lonsdaleite (C) in P63/mmc, (10-11) surface, 12.5 Å film, hydrogen-capped / optB88-vdW (remark: doubtful) / computed bandgap energy: 3.78 eV; vs measured: bulk C (diamond, Fd-3m): band gap 5.5 eV